Computed values

formula, space group, case, measured, method, remark, result
Hf2N4RbTa, "P63mc, hexagonal", -, -, r²SCAN, -, energy of formation -1.40 eV/atom
Mo2O6V, "P42/mnm, tetragonal", -, -, r²SCAN, -, largest atomic moment 1.14 μB; magnetisation 0.00 T; size of the spin polarisation at Fermi level 0.00 %; lead of parallel spins over the best other order -21 meV per magnetic atom
InN3Zr2, "R-3m, rhombohedral", -, -, r²SCAN, -, shear modulus 81 GPa; Young's modulus 208 GPa
AlN, P4/nmm, -, "AlN (P63mc): band gap 6.02 eV (298 K, direct)", G0W0 from r2SCAN, -, calculated band gap by G0W0 5.14 eV
AlLaO6SrZr, "R3, rhombohedral", vacant O site, -, "r2SCAN, against HSE06's band edges", -, "O vacancy's donor level below the conduction-band bottom 1.54 eV; defect's acceptor level, above the valence-band top 5.11 eV; defect's deepest level, from the nearer band edge 2.14 eV"
AlAs2Cs2Li, "Cmce, orthorhombic", -, -, r2SCAN+rVV10, -, bulk modulus 25 GPa
BiCdSbO6, P312, -, -, r2SCAN+rVV10, -, energy of formation -1.30 eV/atom
HgCd2O2(OH)Cl, C2/m, (001) surface, -, r2SCAN+rVV10, -, semilocal ionisation energy 8.01 eV; semilocal electron affinity 6.52 eV
C3Cr2Ti2, "C2/m, monoclinic", -, -, r²SCAN, -, volume 10.5 Å³/atom
LiNd3O8SrTi, "Cm, monoclinic", -, -, r²SCAN, -, density 6.42 g/cm³; energy above competing phases 39 meV/atom
BBe4C3NSi3(10-11), "R3m, rhombohedral", -, -, r²SCAN, may be polar, surface energy 2.36 J/m2
Cu12Ni6O(001), "P21/m, monoclinic", -, -, r²SCAN, -, work function 5.84 eV
CeGe2N4Na, "I-4, tetragonal", -, -, r²SCAN, the magnetic order is undecided, largest atomic moment 0.95 μB; magnetisation 0.11 T; lead of parallel spins over the best other order 0.0 meV per magnetic atom
HfInIr2(331), "Fm-3m, cubic", -, -, GGA-PBEsol, -, surface energy 1.70 J/m2
CrO5V, "P21/m, monoclinic", -, -, r2SCAN+U+rVV10, -, net moment 0.00 μB/atom
Cs2PtTe2, C2/m, -, -, r2SCAN+rVV10, -, density 6.34 g/cm³; cohesive energy 3.50 eV/atom
HfO6SrTe, "P312, trigonal", -, -, r²SCAN, -, volume 14.7 Å³/atom
Ba5I2O9Ru2, "R-3m, rhombohedral", -, -, r2SCAN+rVV10, -, volume 21.6 Å³/atom
MgB2C2, Cmce, -, -, r²SCAN, -, volume 9.5 Å³/atom
Ni(HNO3)(NO3)2, Pc, -, -, r2SCAN+U+rVV10, -, bulk modulus 23 GPa
C16Nb15Tc, "Im-3m, cubic", -, -, r²SCAN, -, volume 11.2 Å³/atom
ScFe, Pm-3m, -, -, r²SCAN, -, largest atomic moment 2.68 μB; magnetisation 0.51 T; size of the spin polarisation at Fermi level 64 %
Ba3Cs2Mo3O20Re2, "I41/a, tetragonal", -, -, r²SCAN, -, "mean linear thermal expansion at 300 K in the full quasi-harmonic approximation by r2SCAN 17.8 10⁻⁶/K; share of the positive part of the expansion at 300 K that modes with a negative Grüneisen parameter cancel, by r2SCAN 1 %"
LiCu15InB15S32, P-4, (101) surface, -, r²SCAN, -, surface energy 0.40 J/m2
Ba2CaO3, "P-3m1, trigonal", -, -, r²SCAN, -, energy of formation -2.82 eV/atom
CdCsSe3Y, "Cmcm, orthorhombic", -, -, G0W0 with the Wannier-Mott model (from r2SCAN), -, energy of the lowest direct exciton by G0W0 and the Bethe-Salpeter equation 3.62 eV
Na5AlO4, P21/m, -, -, r²SCAN, -, density 2.77 g/cm³; cohesive energy 4.00 eV/atom
F30H24Mg9N6Rb3RuTl, "P1, triclinic", -, -, HSE, -, energy of formation -2.13 eV/atom
Ir2Ga, P2/m, no spin, -, r²SCAN, -, density 17.84 g/cm³; cohesive energy 5.95 eV/atom; states at Fermi level 0.51 per eV per atom
Hf2N2Y(01-15), "R-3m, rhombohedral", -, -, r²SCAN, -, surface energy 1.48 J/m2
MgMnO3, C2/m, -, "MgMnO3 (R-3): ordered moment 2.527 μB (for Mn, 3 K, powder neutron diffraction)", HSE, -, largest atomic moment 2.58 μB; magnetisation 0.00 T; lead of parallel spins over the best other order -1 meV per magnetic atom
GdO4Rb2Y, "P2/m, monoclinic", -, -, "an estimate of Ce³⁺'s light (r2SCAN+U ΔSCF and a learned potential's force constants, scaled to measurement)", -, estimated energy of Ce³⁺'s 5d-4f emission 1.97 eV